Crystal & Space group & expt. & Functional & V/N [Å³ per atom] \\
\hline
HfO$_{2}$ & Pca2$_{1}$ & HfO2 (P21/c): volume 11.53 Å³/atom (diffraction) & r²SCANh & 11.1 \\